Relaxed structures from a DFT study of interstitial B in NbO2 (I41/a)

They can include metastable forms and reference structures, such as a clean host or a free molecule. Learned potentials proposed many of the starting structures, and made any amorphous part.

A periodic cell (BNb64O128, charge +7), relaxed in r2SCAN:
193
Lattice="6.8629 6.8629 8.9857 -6.8629 6.8629 8.9857 0 -13.7257 5.9905" pbc="T T T"
Nb 1.538 1.77 2.908
O -0.376 -5.173 2.966
O 0.349 -1.689 2.971
O -0.405 1.717 2.992
O -1.708 -3.22 4.416
O 1.738 0.373 4.45
O -1.725 -0.167 4.477
Nb 1.731 -1.562 4.644
O 1.763 3.111 4.55
Nb -1.732 1.883 4.677
Nb 1.833 -5.154 5.773
Nb -1.846 -1.699 5.855
O -0.171 1.689 5.948
O -0.217 -11.949 6.024
O 0.148 -8.548 5.965
O 0.187 -1.74 6.033
O -3.272 1.692 5.962
O 3.802 1.701 5.987
O -0.162 -5.121 6.102
Nb 1.854 1.705 6.117
Nb 1.717 -8.462 7.339
Nb 1.747 -1.747 7.306
Nb -1.72 1.601 7.342
Nb 1.702 5.255 7.303
Nb -1.741 -4.985 7.368
O 1.772 -3.74 7.444
O 1.724 3.248 7.448
O 1.674 -6.477 7.532
O -1.73 -3.054 7.529
O -1.688 -0.352 7.511
O -5.113 3.314 7.517
O 5.182 3.747 7.505
O 1.696 -10.41 7.631
O -1.779 -10.097 7.575
O -1.701 -7.039 7.585
O 1.744 0.187 7.603
O -1.752 3.598 7.564
Nb -5.1 5.372 7.66
Nb -5.022 1.743 8.837
Nb 1.588 1.766 8.793
Nb -1.565 5.166 8.822
Nb -1.554 -8.567 8.889
Nb 1.554 -5.044 8.895
O 0.355 -8.584 9.034
O -3.103 -5.165 8.977
O 0.412 -1.808 9.014
O -3.6 -1.65 8.984
O -3.088 1.635 9.044
O -0.331 1.739 9.025
Nb 5.032 4.881 9.024
O 0.375 5.12 9.027
O 3.094 5.182 8.968
O -0.368 -5.083 9.056
O 3.535 -5.056 9.113
O 3.109 -1.791 9.064
O 3.631 1.754 9.061
O -3.584 5.231 9.1
Nb -1.567 -1.692 9.151
O 1.664 -6.6 10.246
Nb -5.165 -1.533 10.339
Nb -5.145 5.066 10.341
O -1.765 -3.246 10.392
Nb 5.139 1.456 10.369
O -1.623 6.567 10.445
O -1.77 -9.911 10.482
O -1.674 -7.171 10.49
O 5.132 -0.458 10.507
O -1.528 -0.212 10.543
O -5.182 0.379 10.507
O 1.674 0.39 10.52
O -5.137 3.111 10.473
O 1.749 3.127 10.497
O 5.144 3.686 10.492
O -1.705 3.785 10.46
O 5.082 6.493 10.457
O -5.163 7.121 10.54
O 1.688 7.147 10.469
Nb 1.768 -1.496 10.581
Nb -1.702 1.866 10.641
Nb 1.739 5.189 10.61
Nb 1.743 -8.602 10.673
Nb -1.767 -5.253 10.654
O 1.592 -3.848 10.746
O 5.148 -3.103 10.724
Nb -1.936 -1.745 11.84
Nb 1.839 8.693 11.832
O 0.142 -8.599 11.902
Nb 2.027 -5.676 11.944
Nb -5.301 -5.085 11.877
O 0.26 -2.24 11.941
O -3.249 1.651 11.897
O 0.222 5.056 11.932
O 3.239 5.068 11.948
O -3.775 -8.488 11.981
O 3.841 -5.288 11.954
O -0.128 -4.822 11.988
B 0.739 -3.634 11.987
O -3.805 -1.707 11.992
O 3.237 -1.729 11.953
O 3.771 1.609 12.016
O -0.182 1.707 12.022
Nb 1.855 1.929 11.996
O -3.766 5.194 11.959
O -3.252 8.631 11.953
O 3.762 8.558 12.037
O 3.347 -8.549 12.076
O -3.284 -5.123 12.064
Nb -5.287 1.759 12.096
Nb -1.835 5.178 12.067
Nb 5.289 5.185 12.149
O -0.158 8.674 12.057
Nb -1.825 -8.559 12.167
Nb 5.283 -1.756 12.255
O 1.596 -3.757 13.185
Nb -1.749 1.585 13.347
Nb -1.735 8.681 13.295
Nb -1.754 -4.994 13.359
Nb 1.748 -1.515 13.384
O -1.594 -0.382 13.409
O -5.199 0.193 13.359
O -5.136 3.278 13.418
O -1.754 3.614 13.434
Nb 1.723 5.366 13.354
O 5.183 -7.242 13.506
O -1.614 -6.983 13.529
O -5.168 -6.416 13.533
O -5.168 -3.747 13.481
O 5.136 -3.194 13.55
O -1.753 -3.026 13.524
O 5.152 -0.274 13.525
O 1.663 0.411 13.48
O 1.744 3.125 13.49
O -1.687 6.719 13.469
O 1.689 7.243 13.458
O 1.735 10.006 13.513
O 1.639 -6.503 13.657
Nb 5.175 -5.29 13.652
Nb -5.16 -1.804 13.672
Nb 5.18 1.703 13.68
Nb -1.548 5.158 14.709
O 3.592 -5.099 14.866
O -0.343 -5.028 14.933
O 0.394 -1.672 14.941
O 3.093 -1.656 14.887
O -3.595 -1.612 14.941
O 3.603 1.741 14.937
O -0.345 1.769 14.928
O -3.1 -5.095 14.978
O -3.112 1.658 15.021
O 0.38 5.118 14.988
O 3.08 5.141 14.998
O -3.582 5.185 14.985
O -0.383 8.606 14.974
Nb 1.564 -5.049 15.15
Nb -1.561 -1.676 15.115
Nb 1.561 8.695 15.139
Nb -5.027 -5.062 15.177
Nb 5.023 -1.711 15.183
Nb 1.56 1.819 15.156
O -1.738 3.805 16.265
O 1.676 7.115 16.35
Nb 5.076 -5.291 16.353
O 1.828 -3.51 16.401
O -1.67 -3.2 16.386
O 1.751 0.346 16.417
O -1.673 -0.171 16.466
O 1.751 3.198 16.495
O -1.726 6.463 16.526
Nb -1.686 -5.239 16.627
Nb -1.721 8.349 16.605
Nb 1.732 -1.595 16.702
Nb -1.762 1.861 16.667
Nb 1.719 5.197 16.67
Nb -1.848 -1.7 17.817
O -0.113 1.743 17.84
O -3.755 -1.676 17.999
O 0.183 -1.692 18.044
Nb -1.808 4.76 17.991
O 0.148 5.13 17.994
O -0.207 8.574 18.04
O 0.197 12.1 17.977
O 3.257 -1.613 18.081
Nb 1.828 1.741 18.14
Nb -1.656 1.823 19.253
Nb 1.725 -1.774 19.364
O -1.646 -0.238 19.425
O -1.684 -3.073 19.508
O 1.716 3.266 19.536
O 1.666 0.253 19.585
Nb -1.567 -1.621 20.813
O 0.318 5.135 20.944
O -0.366 1.728 21.015
O 0.371 -1.683 21.073

A periodic cell (BNb32O64, charge +7), relaxed in r2SCAN with forces of up to 0.15 eV/Å left:
97
Lattice="-6.8629 -6.8629 -2.9952 -6.8629 6.8629 -2.9952 0 0 -11.981" pbc="T T T"
O -12.472 0.108 -16.501
O -10.609 -1.587 -15.063
O -7.065 1.735 -14.958
O -10.143 1.6 -14.947
Nb -8.652 -1.671 -14.788
O -6.652 5.21 -14.683
Nb -5.165 -1.633 -13.666
Nb -8.602 1.881 -13.682
Nb -8.588 -5.082 -13.641
Nb -4.889 4.739 -13.636
O -12.066 0.325 -13.485
O -5.152 0.3 -13.475
O -5.124 2.918 -13.458
O -5.106 -3.623 -13.379
O -8.565 -3.178 -13.363
O -8.575 -0.154 -13.423
O -8.638 3.791 -13.424
B -6.801 6.144 -13.433
Nb -12.013 -1.615 -13.331
Nb -1.892 -1.798 -12.151
O -6.591 5.29 -12.221
Nb -5.316 -5.173 -12.096
Nb -8.448 -1.639 -12.09
O -10.481 -1.709 -11.955
O -6.507 -1.691 -11.965
O -3.761 -1.654 -11.966
O -3.246 1.619 -11.999
O -9.969 1.691 -11.971
O -7.238 1.681 -11.986
O -7.25 -5.063 -11.947
Nb -5.253 1.613 -11.797
Nb -11.993 1.685 -11.802
Nb -8.626 1.615 -10.56
O -5.242 3.259 -10.647
O -5.09 -3.816 -10.514
O -8.611 -3.038 -10.469
O -1.303 -0.277 -10.493
Nb -5.214 -1.903 -10.373
O -8.531 -0.369 -10.388
O -11.903 0.178 -10.406
O -5.258 0.189 -10.414
O -8.551 3.602 -10.409
Nb -8.617 -5.034 -10.345
O -3.636 -1.6 -9.203
O -7.066 -5.017 -9.064
O -3.14 1.734 -9.057
Nb -5.07 1.761 -9.092
O -9.901 1.628 -8.978
O -7.243 1.702 -8.981
O -10.666 -1.775 -8.934
O -6.607 -1.796 -8.938
Nb -8.746 -1.745 -8.931
O -6.687 5.199 -8.916
Nb -1.758 -1.742 -8.769
Nb -5.155 5.009 -7.659
Nb -5.023 -1.618 -7.619
O -1.719 -0.127 -7.564
O -8.53 -3.077 -7.472
O -8.543 -0.414 -7.47
O -12.021 0.317 -7.475
O -5.108 0.342 -7.51
Nb -8.559 1.898 -7.499
O -8.596 3.785 -7.488
O -4.902 -3.652 -7.413
O -5.222 3.063 -7.442
Nb -12.029 -1.627 -7.321
Nb -1.835 -1.645 -6.151
Nb -5.269 -5.17 -6.102
O -10.412 -1.76 -6.075
O -6.435 -1.824 -6.072
O -7.252 1.614 -6.05
O -7.193 -5.083 -5.978
O -9.964 1.598 -6.048
O -3.263 1.799 -6
O -6.501 5.198 -6.031
Nb -8.328 -1.663 -5.912
O -3.761 -1.639 -5.894
Nb -8.419 5.229 -5.863
Nb -11.926 1.707 -5.831
Nb -5.253 1.687 -5.844
O -8.549 3.625 -4.662
O -5.259 0.138 -4.571
Nb -1.72 1.666 -4.622
O -5.05 -3.833 -4.5
O -8.668 -3.056 -4.527
O -8.523 -0.311 -4.51
O -1.7 -0.24 -4.475
O -5.314 3.222 -4.543
Nb -8.59 -5.04 -4.359
Nb -5.104 -1.894 -4.34
Nb -8.614 1.687 -4.337
Nb -5.028 1.619 -3.177
O -7.047 -5.035 -3.078
O -6.701 -1.771 -3.103
O -3.596 -1.683 -3.04
O -3.094 1.778 -2.998
O -1.662 -0.19 -1.455

A periodic cell (BNb64O128, charge +7), relaxed in r2SCAN:
193
Lattice="6.8629 6.8629 8.9857 -6.8629 6.8629 8.9857 0 -13.7257 5.9905" pbc="T T T"
Nb 1.575 1.713 2.822
O 0.375 -1.689 2.905
O -0.364 -5.187 2.982
O -0.362 1.795 3.029
O -1.688 -3.261 4.415
O -1.694 -0.139 4.423
O 1.78 3.065 4.442
O 1.562 -3.619 4.517
O 1.631 0.366 4.523
Nb 1.685 -1.579 4.605
Nb -1.72 1.831 4.654
Nb 1.846 -5.184 5.849
Nb -1.804 -1.695 5.803
O -0.174 -11.871 5.917
O -3.291 1.77 5.919
O 0.228 -8.578 5.993
O 3.802 1.753 6.039
O -0.186 1.858 6.017
O -0.213 -5.227 6.115
O 0.18 -1.682 6.113
Nb 1.801 1.739 6.132
Nb 1.805 -8.46 7.281
Nb 1.755 -1.87 7.318
Nb -1.772 1.606 7.318
Nb 1.765 5.249 7.334
O -1.655 -9.925 7.444
Nb -1.734 -5.013 7.416
O -1.683 -7.255 7.473
O 1.737 -6.539 7.515
O 1.763 -3.806 7.503
O -1.739 -3.106 7.476
O -1.738 -0.314 7.492
O 1.84 0.211 7.504
O 1.885 3.24 7.596
O -1.787 3.629 7.588
Nb -5.134 5.272 7.609
Nb 5.031 5.187 8.834
O 0.413 -8.667 8.908
O -3.596 -1.707 8.947
O 0.393 -1.678 8.935
O -0.336 1.734 8.947
Nb 1.565 1.702 8.859
Nb -5.093 1.766 8.868
O 0.396 5.072 8.937
Nb -1.533 5.157 8.863
Nb -1.475 -8.469 9.039
O -3.1 -5.294 9.023
O 3.603 -5.285 8.963
O -0.381 -5.218 8.973
O 3.107 -1.742 8.954
O -3.179 1.736 8.979
O 3.833 1.708 8.984
O -3.608 5.178 8.953
O 3.118 5.158 9.011
Nb 1.567 -5.167 9.126
Nb -1.541 -1.677 9.097
Nb -5.157 -1.568 10.29
Nb -5.127 5.017 10.273
O 1.694 6.974 10.325
O -1.754 -9.914 10.407
O 1.626 -6.714 10.406
O 1.711 -3.615 10.426
O -1.712 -3.237 10.372
O -1.704 -0.151 10.385
O 5.168 -0.166 10.382
O -1.76 3.796 10.439
O 5.182 3.791 10.43
O -1.621 -7.18 10.483
O -5.233 0.372 10.478
O 1.78 0.354 10.46
O 1.813 3.024 10.453
O -5.2 3.074 10.523
O -1.69 6.471 10.482
O 5.18 6.602 10.479
O -5.116 7.038 10.512
Nb 1.728 -8.729 10.622
O -5.137 -3.585 10.56
O 5.139 -3.202 10.617
Nb 1.756 -1.594 10.622
Nb -1.748 1.862 10.606
Nb 5.126 1.887 10.59
Nb 1.739 4.969 10.638
Nb -1.699 -5.166 10.688
O 3.293 -8.474 11.844
Nb 1.83 -5.183 11.801
Nb -1.837 -1.685 11.805
Nb 5.317 -1.615 11.81
Nb 1.851 8.416 11.775
O 0.19 -8.629 11.945
O -3.747 -8.46 11.863
Nb -5.304 -5.123 11.873
O -3.261 1.714 11.927
O -0.175 1.753 11.857
O 0.179 5.055 11.94
O 3.302 5.123 11.887
O -3.259 -5.31 11.987
O 3.776 -5.235 11.97
O -3.759 -1.659 11.953
O 0.192 -1.717 11.993
O 3.286 -1.693 12.021
O 3.758 1.707 11.984
O -3.793 5.092 11.986
O -3.25 8.503 12.008
O -0.166 8.48 12.028
O 3.78 8.626 11.982
O -0.178 -5.197 12.084
Nb -1.848 5.128 12.141
Nb 5.313 5.18 12.124
Nb -1.786 -8.598 12.159
Nb -5.231 1.726 12.161
Nb 1.756 1.693 12.171
Nb -1.744 -4.98 13.35
Nb 1.73 -1.887 13.286
Nb -1.705 1.576 13.305
Nb 1.759 5.214 13.298
Nb -1.712 8.688 13.283
O 5.224 -7.037 13.405
O -5.067 -3.788 13.424
O -5.191 0.176 13.419
O 1.702 9.786 13.431
O -1.701 -7.077 13.51
O -5.208 -6.516 13.46
O 1.776 -6.542 13.502
O 1.754 -3.817 13.472
O -1.717 -3.054 13.459
O 5.137 -3.058 13.457
O -1.65 -0.345 13.472
O 5.157 -0.32 13.504
O 1.762 0.152 13.531
O -1.699 3.58 13.544
O -1.74 6.661 13.536
O 1.748 7.14 13.515
Nb 5.133 -5.078 13.633
Nb -5.118 -1.848 13.607
O 1.805 3.208 13.596
Nb 5.135 1.654 13.709
O -3.546 -1.688 14.844
Nb -1.539 5.118 14.813
O -0.372 -5.182 14.937
O 0.391 -1.737 14.925
Nb 1.556 1.659 14.854
O -3.624 5.174 14.943
O -3.085 -5.156 14.97
O 3.622 -5.037 14.977
Nb 5.038 -1.781 14.95
O 3.082 -1.732 15.011
O -3.089 1.658 14.956
O -0.363 1.69 15.006
O 0.391 5.135 14.98
O 3.127 5.182 15.005
O -0.37 8.542 14.982
Nb 1.56 -5.159 15.1
Nb -5.03 -5.148 15.133
Nb -1.562 -1.713 15.141
O 3.625 1.586 15.088
Nb 1.596 8.488 15.159
Nb 5.167 -5.216 16.347
O 1.605 10.137 16.323
O -1.618 -3.29 16.42
O -1.798 3.781 16.408
O -5.018 -3.609 16.534
O -1.631 -0.204 16.487
O 1.772 3.028 16.484
O -1.69 6.473 16.473
O 1.638 7.039 16.532
Nb -1.732 8.39 16.503
O -1.633 10.47 16.495
Nb -1.716 -5.311 16.623
O 1.588 -3.667 16.565
Nb 1.721 -1.617 16.554
O 1.657 0.308 16.575
Nb -1.742 1.856 16.623
Nb 1.754 4.972 16.602
Nb -1.851 -1.784 17.785
O 3.334 -1.79 17.839
O -0.196 1.804 17.919
O 0.179 5.031 17.865
O -3.72 -1.665 18.02
O -0.372 8.6 17.969
O 0.198 12.05 18.002
Nb 1.83 1.738 18.14
Nb -1.824 5.118 18.103
O 0.24 -1.619 18.24
Nb 1.996 -2.131 19.264
Nb -1.743 1.769 19.299
O 1.28 0.138 19.437
O -1.721 -3.108 19.506
B 0.094 -0.696 19.484
O -1.278 -0.28 19.462
O 0.326 -1.573 20.688
O -0.368 1.793 20.982
O 0.362 5.158 20.993
Nb -1.681 -1.777 21.171

A periodic cell (BNb32O64, charge +7), relaxed in HSE06 with forces of up to 0.17 eV/Å left:
97
Lattice="-6.8629 -6.8629 -2.9952 -6.8629 6.8629 -2.9952 0 0 -11.981" pbc="T T T"
O -12.087 0.075 -16.402
O -10.119 1.721 -14.957
O -10.602 -1.738 -14.928
O -7.047 1.753 -14.935
Nb -8.711 -1.617 -14.803
Nb -8.54 -5.086 -13.665
Nb -5.118 -1.779 -13.668
Nb -8.604 1.872 -13.673
Nb -5.119 4.939 -13.659
O -5.208 0.289 -13.489
O -5.187 -3.692 -13.443
O -8.483 -3.176 -13.436
O -11.981 0.42 -13.427
O -5.075 3 -13.445
O -8.621 3.825 -13.432
Nb -11.938 -1.434 -13.264
O -8.519 -0.084 -13.33
Nb -5.303 -5.224 -12.175
Nb -1.859 -1.732 -12.184
Nb -8.395 -1.663 -12.109
Nb -5.151 1.496 -12.068
O -7.225 -5.221 -11.976
O -6.509 -1.683 -11.965
O -3.764 -1.674 -11.956
O -10.485 -1.79 -11.943
O -3.243 1.783 -11.935
O -10.016 1.881 -11.931
O -7.109 2.156 -11.897
O -6.557 4.718 -11.878
B -6.831 3.436 -11.149
O -5.198 -3.785 -10.674
Nb -11.974 -1.585 -10.61
O -8.598 -3.111 -10.505
O -8.622 -0.327 -10.48
O -1.628 -0.29 -10.53
O -11.969 0.425 -10.465
O -5.18 0.411 -10.521
O -5.529 3.136 -10.475
O -8.148 3.714 -10.478
Nb -8.585 -4.959 -10.382
Nb -5.159 -1.86 -10.295
Nb -8.65 1.531 -10.276
O -6.75 -1.73 -9.072
Nb -1.706 -1.51 -9.114
O -3.126 1.712 -9.094
O -7.077 -5.143 -9.012
Nb -5.028 -4.751 -8.982
O -10.633 -1.698 -8.988
O -7.119 1.668 -8.987
O -10.121 1.813 -8.996
O -6.575 5.185 -8.96
O -3.561 -1.674 -8.947
Nb -8.706 -1.736 -8.774
Nb -5.05 1.727 -8.835
Nb -5.181 -1.843 -7.712
O -5.182 0.317 -7.59
Nb -8.607 1.754 -7.636
O -5.147 3.11 -7.561
O -1.629 -0.458 -7.508
O -12.015 0.273 -7.482
O -8.546 3.79 -7.534
O -8.62 -3.261 -7.376
O -8.629 -0.199 -7.433
O -5.253 -3.785 -7.279
O -3.689 -1.811 -6.131
Nb -8.408 -1.704 -6.105
O -3.249 1.62 -6.116
O -7.238 -5.179 -6.02
O -10.492 -1.743 -5.968
O -6.519 -1.733 -5.996
O -9.992 1.693 -5.993
O -7.205 1.689 -6.024
O -6.506 5.21 -6.027
Nb -5.359 -5.278 -5.899
Nb -1.824 -1.708 -5.898
Nb -5.31 1.654 -5.857
Nb -11.879 1.623 -5.817
Nb -8.412 5.166 -5.808
Nb -1.764 1.7 -4.726
O -1.724 -0.353 -4.567
O -5.128 0.149 -4.559
O -5.139 3.189 -4.601
O -8.577 3.622 -4.576
O -5.149 -3.839 -4.516
O -8.586 -3.059 -4.453
O -8.577 -0.316 -4.489
Nb -8.592 -4.964 -4.378
Nb -5.138 -1.871 -4.346
Nb -8.58 1.603 -4.322
Nb -5.148 5.122 -4.306
Nb -5.018 1.685 -3.213
O -7.054 -5.148 -3.089
O -3.614 -1.71 -3.054
O -6.637 -1.704 -3.035
O -3.129 1.668 -2.985
O -6.667 5.072 -2.947
O -1.727 -0.196 -1.507

A periodic cell (BNb32O64, charge +5), relaxed in HSE06 with forces of up to 0.13 eV/Å left:
97
Lattice="-6.8629 -6.8629 -2.9952 -6.8629 6.8629 -2.9952 0 0 -11.981" pbc="T T T"
O -11.965 0.156 -16.469
Nb -8.523 5.117 -15.24
O -7.011 -5.083 -14.991
Nb -8.728 -2.058 -14.986
O -10.574 -1.8 -14.951
O -7.083 1.782 -14.971
O -10.104 1.628 -14.94
O -6.699 5.163 -14.813
Nb -8.543 -4.942 -13.666
Nb -5.155 -1.563 -13.698
O -8.566 -0.382 -13.557
Nb -8.627 1.882 -13.639
Nb -5.095 4.993 -13.65
O -12.047 0.291 -13.497
O -5.22 0.386 -13.523
O -8.653 3.756 -13.535
O -5.059 -3.58 -13.392
Nb -12.031 -1.595 -13.308
O -5.052 3.016 -13.261
O -8.484 -3.022 -13.242
Nb -5.296 -5.185 -12.166
O -6.575 5.162 -12.062
O -7.209 -5.146 -12.013
O -10.491 -1.725 -11.98
Nb -8.406 -1.436 -12.049
O -9.985 1.642 -11.995
O -7.307 1.561 -11.964
O -6.503 -1.606 -11.918
O -3.686 -1.325 -11.946
O -3.303 1.268 -11.928
Nb -8.458 5.177 -11.867
Nb -11.9 1.653 -11.763
Nb -5.442 1.697 -11.794
B -3.427 -0.054 -11.222
O -2.115 -0.22 -10.576
O -8.591 3.622 -10.582
O -5.101 -3.837 -10.502
O -8.537 -3.018 -10.467
O -4.709 0.154 -10.473
O -5.198 3.217 -10.534
O -8.635 -0.373 -10.436
O -12.027 0.135 -10.397
Nb -8.575 -5.052 -10.33
Nb -5.18 -2.003 -10.285
Nb -8.653 1.704 -10.267
O -7.04 -5.077 -9.059
Nb -4.992 1.746 -9.088
O -10.659 -1.752 -8.968
Nb -8.795 -1.838 -8.955
O -3.638 -1.769 -9.021
O -6.637 -1.645 -9
O -7.091 1.599 -8.995
O -3.086 1.862 -9.024
O -10.104 1.624 -8.873
O -6.706 5.116 -8.939
Nb -5.127 -1.666 -7.66
Nb -5.167 4.998 -7.676
O -1.744 -0.15 -7.564
Nb -8.573 1.908 -7.619
O -8.522 -3.031 -7.519
O -8.568 -0.42 -7.55
O -5.091 0.364 -7.494
O -5.189 3.047 -7.481
O -8.592 3.77 -7.539
O -5.128 -3.648 -7.407
O -12.057 0.26 -7.435
Nb -1.848 -1.685 -6.211
Nb -5.305 -5.204 -6.102
O -10.444 -1.716 -6.009
O -6.489 -1.651 -5.99
O -3.745 -1.677 -5.968
Nb -8.407 -1.524 -5.99
O -9.915 1.644 -6.006
O -7.226 1.611 -6.001
O -3.2 1.798 -5.993
O -6.544 5.124 -6.041
O -7.209 -5.123 -5.944
Nb -5.292 1.623 -5.875
Nb -8.419 5.178 -5.882
Nb -11.85 1.694 -5.821
O -8.534 -3.08 -4.724
O -5.216 3.164 -4.7
O -1.692 -0.268 -4.56
Nb -1.683 1.601 -4.633
O -8.639 3.604 -4.591
O -5.108 -3.763 -4.481
O -8.566 -0.411 -4.445
O -5.139 0.338 -4.446
Nb -8.573 -5.03 -4.285
Nb -5.129 -1.874 -4.348
Nb -8.598 1.643 -4.306
Nb -5.169 5.17 -4.3
O -3.622 -1.654 -3.054
O -6.672 -1.761 -3.017
O -3.103 1.813 -3.034
Nb -4.997 1.897 -3.011
O -1.676 -0.181 -1.541

A periodic cell (BNb32O64, charge +3), relaxed in HSE06 with forces of up to 0.20 eV/Å left:
97
Lattice="-6.8629 -6.8629 -2.9952 -6.8629 6.8629 -2.9952 0 0 -11.981" pbc="T T T"
O -11.957 0.177 -16.435
Nb -8.524 5.071 -15.235
O -6.992 -5.104 -14.99
Nb -8.727 -2.095 -15.008
O -10.583 -1.784 -14.946
O -10.097 1.661 -14.947
O -7.066 1.722 -14.936
O -6.655 5.182 -14.852
Nb -8.535 -4.953 -13.675
Nb -5.163 -1.57 -13.689
Nb -8.61 1.826 -13.655
Nb -5.096 5.031 -13.625
O -8.569 -0.404 -13.495
O -12.03 0.305 -13.509
O -5.231 0.346 -13.49
O -8.613 3.72 -13.54
O -5.069 -3.578 -13.369
O -5.094 3.074 -13.369
O -8.479 -3.023 -13.264
Nb -12.027 -1.588 -13.296
Nb -5.291 -5.169 -12.142
O -6.577 5.198 -12.065
O -7.199 -5.132 -12.001
O -10.494 -1.721 -11.978
Nb -8.414 -1.475 -11.971
O -9.982 1.658 -12.005
O -6.498 -1.619 -11.899
O -3.684 -1.34 -11.934
O -3.309 1.253 -11.936
O -7.274 1.585 -11.949
Nb -5.417 1.746 -11.859
Nb -8.469 5.192 -11.856
Nb -11.893 1.662 -11.777
B -3.437 -0.058 -11.223
O -2.13 -0.222 -10.565
O -5.191 3.257 -10.579
O -8.581 3.645 -10.583
O -5.109 -3.813 -10.49
O -8.552 -3.038 -10.511
O -8.638 -0.307 -10.451
O -4.732 0.161 -10.489
O -12.015 0.161 -10.396
Nb -8.579 -4.971 -10.322
Nb -5.192 -1.974 -10.267
Nb -8.654 1.715 -10.268
O -7.049 -5.14 -9.054
Nb -4.994 1.777 -9.103
O -3.1 1.873 -9.056
O -3.643 -1.782 -9.004
O -10.655 -1.738 -8.971
O -6.68 -1.662 -9.019
O -7.071 1.682 -9.036
O -10.119 1.72 -8.896
O -6.702 5.133 -8.945
Nb -8.755 -1.729 -8.817
Nb -5.16 5.016 -7.668
Nb -5.146 -1.584 -7.638
O -1.759 -0.141 -7.567
O -5.126 0.362 -7.557
Nb -8.564 1.884 -7.625
O -5.166 -3.632 -7.471
O -8.536 -3.242 -7.471
O -8.581 -0.18 -7.522
O -12.018 0.32 -7.455
O -5.164 3.08 -7.478
O -8.581 3.795 -7.531
Nb -11.996 -1.575 -7.328
Nb -8.404 -1.696 -6.225
Nb -1.855 -1.672 -6.196
Nb -5.313 -5.149 -6.136
O -10.465 -1.73 -5.977
O -6.491 -1.692 -5.996
O -3.76 -1.71 -5.992
O -9.924 1.692 -5.992
O -7.206 1.676 -5.988
O -3.238 1.742 -6.024
O -6.511 5.13 -6.005
O -7.205 -5.156 -5.945
Nb -8.413 5.132 -5.872
Nb -11.838 1.738 -5.808
Nb -5.282 1.718 -5.807
O -8.546 -3.096 -4.69
Nb -1.71 1.585 -4.656
O -5.123 -3.773 -4.488
O -1.708 -0.324 -4.523
O -5.15 0.192 -4.515
O -5.209 3.246 -4.514
O -8.618 3.58 -4.543
O -8.584 -0.434 -4.449
Nb -8.568 -5.053 -4.287
Nb -5.144 -1.866 -4.332
Nb -8.571 1.467 -4.322
Nb -4.999 1.702 -3.162
O -6.684 -1.788 -2.997
O -3.625 -1.697 -3.019
O -3.105 1.716 -2.974
O -1.668 -0.229 -1.521

A periodic cell (BNb32O64, charge +2, net moment 1 μB), relaxed in HSE06 with forces of up to 0.19 eV/Å left:
97
Lattice="-6.8629 -6.8629 -2.9952 -6.8629 6.8629 -2.9952 0 0 -11.981" pbc="T T T"
O -11.955 0.193 -16.42
Nb -8.519 5.073 -15.24
O -6.987 -5.091 -14.991
Nb -8.73 -2.091 -15.009
O -10.088 1.658 -14.959
O -10.586 -1.786 -14.946
O -7.058 1.707 -14.935
O -6.651 5.196 -14.858
Nb -8.534 -4.949 -13.681
Nb -5.163 -1.567 -13.694
Nb -8.604 1.82 -13.656
O -8.592 3.709 -13.558
Nb -5.103 5.04 -13.624
O -8.57 -0.409 -13.506
O -12.029 0.309 -13.514
O -5.231 0.343 -13.486
O -5.066 -3.564 -13.351
O -5.094 3.081 -13.375
O -8.481 -3.021 -13.272
Nb -12.041 -1.595 -13.305
Nb -5.292 -5.147 -12.114
O -6.566 5.192 -12.068
O -7.201 -5.126 -12.011
O -10.499 -1.714 -11.992
Nb -8.415 -1.477 -11.97
O -3.667 -1.331 -11.95
O -9.966 1.642 -12.002
O -6.513 -1.62 -11.906
O -3.302 1.26 -11.95
O -7.269 1.575 -11.95
Nb -5.413 1.746 -11.857
Nb -8.487 5.19 -11.851
Nb -11.881 1.647 -11.788
B -3.422 -0.054 -11.239
O -2.115 -0.213 -10.583
O -5.185 3.253 -10.567
O -8.555 3.639 -10.573
O -5.094 -3.835 -10.455
O -8.571 -3.043 -10.529
O -4.705 0.17 -10.493
O -8.648 -0.305 -10.449
O -12.017 0.152 -10.386
Nb -8.581 -4.972 -10.324
Nb -8.651 1.713 -10.268
Nb -5.201 -1.936 -10.238
Nb -4.988 1.757 -9.09
O -3.088 1.875 -9.064
O -7.055 -5.151 -9.042
O -10.662 -1.755 -8.973
O -3.592 -1.814 -9.022
O -6.736 -1.694 -9.03
O -7.077 1.68 -9.031
O -10.121 1.723 -8.9
O -6.702 5.146 -8.938
Nb -8.732 -1.729 -8.818
Nb -5.138 -1.613 -7.681
Nb -5.152 5.018 -7.674
O -1.75 -0.137 -7.567
O -5.135 0.401 -7.558
Nb -8.567 1.88 -7.626
O -5.167 -3.668 -7.49
O -8.565 -3.247 -7.455
O -8.609 -0.175 -7.515
O -5.166 3.08 -7.485
O -8.583 3.793 -7.529
O -12.018 0.325 -7.436
Nb -11.983 -1.573 -7.34
Nb -8.395 -1.695 -6.226
Nb -1.857 -1.673 -6.198
Nb -5.312 -5.156 -6.138
O -7.205 -5.15 -5.953
O -10.467 -1.719 -5.974
O -6.497 -1.684 -6.004
O -3.75 -1.697 -5.996
O -9.927 1.703 -5.982
O -7.212 1.677 -5.99
O -3.241 1.747 -6.029
O -6.508 5.126 -6.008
Nb -8.41 5.135 -5.879
Nb -11.839 1.746 -5.79
Nb -5.283 1.713 -5.821
O -8.547 -3.092 -4.694
Nb -1.715 1.592 -4.663
O -5.12 -3.77 -4.491
O -1.717 -0.319 -4.514
O -5.153 0.187 -4.527
O -5.22 3.241 -4.503
O -8.606 3.581 -4.545
O -8.581 -0.433 -4.446
Nb -8.564 -5.048 -4.293
Nb -5.142 -1.865 -4.344
Nb -8.565 1.468 -4.322
Nb -4.998 1.699 -3.171
O -6.683 -1.792 -3.004
O -3.623 -1.699 -3.021
O -3.109 1.708 -2.961
O -1.651 -0.224 -1.526
